cubic ytterbium arsenide [No. 225] / vdW-DF2 / isotropic modulus of rigidity: 26.2 GPa / E (polycrystalline average): 66.9 GPa / ν (polycrystalline): 0.279 / single-crystal elastic constant C11: 116 GPa / single-crystal elastic constant C12: 17.9 GPa / single-crystal elastic constant C13: 17.9 GPa [measured: C11 250.5 GPa (NaCl structure, single crystal, Brillouin scattering), C12 147.8 GPa (NaCl structure, single crystal, Brillouin scattering)]
L10 titanium aluminide / DFT-PBEsol / magnetic moment per atom: 0.0 μ_B/atom
monoclinic cobalt phosphorus trisulfide [No. 12] / revPBE+D3 / enthalpy of formation: -0.3 eV/atom
wurtzite GaN [P63mc] / DFT-r2SCAN / highest zone-centre mode frequency (LO/TO splitting included): 741 1/cm [measured: zone-centre LO phonon 92 meV]
orthorhombic bismuth magnesium vanadium oxide BiMg2VO6 [No. 62] / PBE0 / static εr: 12
LiCu3TiS4 [P-43m] / vdW-DF3-opt2 / calculated electronic band gap: 1.5 eV [measured: band gap 2.23 eV (powder, diffuse reflectance)]
X2-YSO / PBE0 / high-frequency relative permittivity: 3.14 [measured: electronic permittivity 3.12 (middle principal value, infrared generalized ellipsometry)]
chalcopyrite cadmium tin phosphide, structure from r2SCAN with the rVV10 vdW correction / r2SCAN+rVV10 with independent particles and HSE06's gap, where absorption reaches 1 per μm / calculated optical energy gap: 1.32 eV [measured: band gap 1.15 eV (chalcopyrite)]
monoclinic Bi7O5F11 [No. 5] / HSE06, corrected for spin-orbit coupling (remark: it relaxed far from the starting structure) / enthalpy of formation: -1.9 eV/atom
orthorhombic cesium lutetium selenide CsLu7Se11 [No. 64], structure from r2SCAN with the rVV10 vdW correction / G0W0 from HSE06 / calculated minimum vertical gap between the valence and conduction bands: 3.09 eV
tetragonal bismuth copper oxyselenide [No. 129] / revPBE / enthalpy of formation: -0.6 eV/atom
half-Heusler ZrCoSb [F-43m] / vdW-DF-cx / isotropic modulus of rigidity: 83.7 GPa / E (polycrystalline average): 211 GPa / ν (polycrystalline): 0.263 / single-crystal elastic constant C11: 291 GPa / single-crystal elastic constant C12: 77.3 GPa / single-crystal elastic constant C13: 77.3 GPa [measured: Young's modulus 207 GPa (half-Heusler, polycrystal, spark plasma sintered, PEM)]
vacancy-ordered double perovskite cesium hexaiodostannate / MS2 / cell volume per atom: 46 Å³ per atom [measured: volume 43.67 Å³/atom (293 K, diffraction)]
tetragonal pentavanadium trisilicide / LAK / cell volume per atom: 13 Å³ per atom [measured: volume 13.21 Å³/atom (diffraction)]
D022 titanium trialuminide / B3LYP / cell volume per atom: 16 Å³ per atom
tetragonal intermetallic Sc2Co [No. 140] / HSEsol / Sc spin magnetic moment ms: 0.00 μB / Co spin magnetic moment ms: 1.46 μB
orthorhombic LGSe, at the r2SCAN geometry / DD-RSH-CAM with spin-orbit coupling / calculated electronic band gap: 3.8 eV [measured: band gap 3.3 eV (powder, diffuse reflectance)]
beta-pyrochlore RbOs2O6 / optB88-vdW / magnetic moment per atom: 0.0 μ_B/atom
rock-salt EuSe [Fm-3m] / BLYP / single-crystal elastic constant C33: 92.6 GPa / single-crystal elastic constant C44: 22.7 GPa / single-crystal elastic constant C66: 22.7 GPa [measured: C44 22.8 GPa (cubic, 77 K)]
1T-zirconium disulfide, structure from r2SCAN with the rVV10 vdW correction / r2SCAN0 / calculated electronic band gap: 2.6 eV [measured: band gap 1.82 eV]
Ag7AsS6 [P213] / HSEsol / enthalpy of formation: -0.2 eV/atom [measured: formation enthalpy -201 kJ/mol (by electromotive force measurements)]
hexagonal scandium silicide Sc5Si3 [No. 193] / optB86b-vdW / cell volume per atom: 19 Å³ per atom
rhombohedral Na2SrGeS4 [No. 161] / HSE06+D3 / enthalpy of formation: -1.4 eV/atom
chalcopyrite AgGaSe2 [I-42d] / DFT-PBE / a-axis length: 6.046 Å / c: 11.263 Å [measured: a = 5.985, c = 10.9 Å (chalcopyrite, 298 K)]
Ni3V2O8 [Cmce] / vdW-DF3-opt2 (remark: in its own antiferromagnetic order) / magnetic moment per atom: 0.0 μ_B/atom
Ti3AlC2 [P63/mmc] / HSE06+D3 / enthalpy of formation: -0.9 eV/atom
rhombohedral potassium iodate [No. 160] / BLYP / static εr: 8 [measured: KIO3 (P1): static permittivity 16.9 (at 2 MHz)]
hexagonal Sc3In [No. 194] / optB86b-vdW / Sc spin magnetic moment ms: 0.33 μB [measured: ordered moment 0.045 μB (for Sc, zero-field magnetization extrapolated to T = 0)]
La4InSbS9 [P41212] / DFT (LDA) / enthalpy of formation: -1.7 eV/atom
monoclinic barium pentatitanate [No. 14] / DFT (LDA) (remark: of the electrons alone, at long wavelengths) / index of refraction (n): 2.45 / Δn: 0.0759
monoclinic chromium(II) fluoride [No. 14] / r2SCAN+rVV10 / cell volume per atom: 13 Å³ per atom [measured: volume 12.96 Å³/atom (diffraction)]
orthorhombic bismuth niobate [No. 52] / PBE0 / static εr: 49 [measured: static permittivity 42.7 (ceramic, microwave, with 0.8 wt% V2O5 sintering aid, sintered 960 C)]